DFT results

GGA-PBEsol gives Ga₂Y (P6/mmm) an atomic volume of 20.2 Å³ per atom. Measurements on it find a volume of 21.10 Å³/atom (diffraction).
GGA-PBEsol gives CsCl-type RuV (uniaxial [111] strain of +2.4%) an atomic volume of 13.3 Å³ per atom. Measurements on unstrained RuV (Pm-3m) find a volume of 13.37 Å³/atom (diffraction).
rVV10 gives C₁₀H₄Bi₂S₂ (P2₁/c) (biaxial ε∥ = +2%, (001) plane) an atomic volume of 14.8 Å³ per atom.
MACE-MPA-0 (machine-learned potential) gives Sn₈Au₂NiCo (Cmmm) an atomic volume of 23.4 Å³ per atom.
r²SCAN predicts that GaFe₃ (Immm) has an atomic volume of 12.2 Å³ per atom. Experiment gives GaFe3 (Pm-3m) a volume of 12.45 Å³/atom (diffraction).
r2SCAN+rVV10 predicts that CSe2 (P42/mnm) has an atomic volume of 30.1 Å³ per atom.
rev-vdW-DF2 predicts that TiPt2S2Se4 (Cm) has an atomic volume of 20.6 Å³ per atom.
GGA-PBEsol gives CsNaOsO4 (I-4) (-1% uniaxial strain along [001]) an atomic volume of 22.9 Å³ per atom.
GGA-PBEsol predicts that Mo₅Ti₃ (P4/mmm) has an atomic volume of 15.3 Å³ per atom.
r²SCAN gives GaCdNi₂Fe₄ (P-4m2) an atomic volume of 12.6 Å³ per atom.
r²SCAN gives GaCuKF₆ (C2) an atomic volume of 15.0 Å³ per atom. Experiment gives GaCuKF6 (P21/c) a volume of 13.52 Å³/atom (diffraction).
PET-OMat-S (machine-learned potential) predicts that Ti₅Zr₂C₃N₄ (R3m) (biaxial ε∥ = +2.4%, (0001) plane) has an atomic volume of 11.0 Å³ per atom.